LDA predicts that trigonal ZrSiC2 (space group P3m1) has a calculated direct gap E_g,dir of 0.901 eV.
HSE06@PBE gives GaAs (+1.2% uniaxial strain parallel to [110]) a calculated direct gap E_g,dir of 1.022 eV. When unstrained GaAs (zincblende, F-43m) is measured, the band gap is 1.42 eV (300 K, spectroscopic ellipsometry).
GW (G0W0 from PBE) gives SiC (space group P3m1) (+0.75% biaxial strain in the (0001) plane) a calculated direct gap E_g,dir of 3.173 eV. In experiments on unstrained SiC (3C, F-43m), the smallest direct gap is 6.0 eV (298 K).
revPBE gives T2-MgAl2C2 (space group P-3m1) a calculated direct gap E_g,dir of 2.985 eV.
PBEsol gives zinc-blende BP (space group F-43m) (-1.5% uniaxial strain parallel to [110]) a calculated direct gap E_g,dir of 3.130 eV. In experiments on BP (F-43m), the smallest direct gap is 4.25 eV (film, photo- and electroreflectance).
HSEsol predicts that GaScN2 (space group P3m1) (on the lattice of GaAlN2) has a calculated direct gap E_g,dir of 4.504 eV.
HSE06@PBE gives tetragonal CdPbS2 (space group P-4m2) a calculated direct gap E_g,dir of 1.953 eV.
PBE+D3(BJ) predicts that rhombohedral ZnSiN2 (space group R3m) (under biaxial strain of +1.5% in the (0001) plane) has a calculated direct gap E_g,dir of 0.583 eV.
r2SCAN gives zircon-type HfSiO4 a calculated direct gap E_g,dir of 6.409 eV.
rSCAN gives zinc-blende ZnS (space group F-43m) a calculated direct gap E_g,dir of 2.718 eV. Experimentally, it has a band gap of 3.67 eV (cubic, 298 K).
PBEsol predicts that defect chalcopyrite ZnGa2Te4 has a calculated direct gap E_g,dir of 1.103 eV. In the lab, it shows a band gap of 1.35 eV (defect chalcopyrite, 298 K, structure uncertain).
GFN1-xTB (tight binding) predicts that zinc-blende BAs (at 10 GPa) has a calculated direct gap E_g,dir of 3.678 eV. In the lab, BAs (F-43m) at ambient pressure shows a smallest direct gap of 4.12 eV (298 K, ellipsometry).